{"compound": "rhombohedral ordered Sn0.5Ge0.5Se", "space_group": "R-3m, rhombohedral", "system": "uniaxial strain ∥ [11-20]: +1.2%", "method": "PBEsol", "atomic volume [Å³ per atom]": 24}
{"compound": "rhombohedral MgGeO3", "space_group": "R32, rhombohedral", "method": "r2SCAN", "a-axis length [Å]": 4.991, "c [Å]": 13.35, "ρ_calc [g/cm^3]": 5.013, "average nearest-neighbor distance [Å]": 1.927, "shortest Mg–neighbor distance in the first coordination shell [Å]": 1.973, "longest Mg bond length in the first coordination shell [Å]": 2.170, "experiment": "MgGeO3 (ilmenite, R-3): density = 4.97 g/cm³"}
{"compound": "Y2Fe2O5", "space_group": "Pbam", "method": "r2SCAN", "magnetization M [μB per atom]": 0.0}
{"compound": "wurtzite MgS", "method": "PBE", "atomic volume [Å³ per atom]": 23, "experiment": "MgS (Fm-3m): volume = 17.61 Å³/atom (diffraction)"}